Simulation summary

| crystal | space group | system | theory | remark | result | experiment |
|---|---|---|---|---|---|---|
| YAgBr₂Cl₂ | Cmmm | Ca_Y center | r²SCAN, against HSE06's band edges | - | acceptor level above the VBM 0.93 eV; deepest defect energy level (above the VBM or below the CBM, whichever is closer) 0.93 eV; defect-related photoluminescence (PL) peak energy 2.19 eV; classical capture barrier 1.89 eV | - |
| Ba₃Zr₂S₇ | P4₂/mnm | - | DFT-HSE06 | - | calculated band gap 1.58 eV | band gap 1.28 eV (single crystal, 295 K, photoluminescence peak) |
| BaPbS4 | I4 | - | r²SCANh | - | calculated direct gap Eg^dir 2.42 eV; volumetric mass density 5.03 g/cm3; formation energy with respect to competing phases 51 meV atom⁻¹ | - |
| TiS(112̄2) surface | P6̄m2 | - | DFT-r2SCAN | - | surface energy σ 1.62 J m-2 | - |
| Li₄Ca₂MgSi₂N₆ | C2/m | - | DFT-r2SCAN | - | modulus of rigidity (G) 90 GPa; elastic modulus (E) 212 GPa | - |
| AuSbTeO₆ | C2 | - | DFT-r2SCAN | - | modulus of rigidity (G) 25 GPa; elastic modulus (E) 65 GPa | - |
| PrAsS | Pnma | - | r²SCAN+rVV10 | - | volumetric mass density 5.93 g/cm3; formation energy with respect to competing phases -99 meV atom⁻¹; DOS at the Fermi level 0.01 per eV per atom | - |
| Cs₂CuVTe₄(0 1 2) surface | Fddd | - | r²SCAN+rVV10 | perhaps lowered by a distortion | surface energy σ 0.22 J m-2 | - |
| Ba3PbSn4O12 | P4mm | - | a fit to the RPA's screening (on r²SCAN's bands) | - | screening parameter μ 1.41 Å⁻¹ | - |
| Sr₄Ti₃GeO₁₂ | Im3̄m | - | DFT-r2SCAN | - | volumetric mass density 5.39 g/cm3; formation energy with respect to competing phases 6 meV atom⁻¹; cohesive energy 6.17 eV per atom | - |
| RaSnO3 | P63/mmc | - | DFT-HSE06 | - | calculated direct gap Eg^dir 2.90 eV; calculated fundamental gap including spin–orbit effects 2.82 eV | - |
| Y₇Cu₁₆TiO₃₂ | P1 | - | DFT-HSE06 | the magnetic order is undecided | net magnetization 0.16 Bohr magnetons per atom | - |